First-principles data

| compound | functional | volume [Å³/atom] | measured |
|---|---|---|---|
| cubic perovskite potassium magnesium chloride | SCAN | 24.1 | - |
| cubic Laves phase Mo₂Zr | DFT (PBEsol) | 17.8 | volume = 18.36 Å³/atom (diffraction) |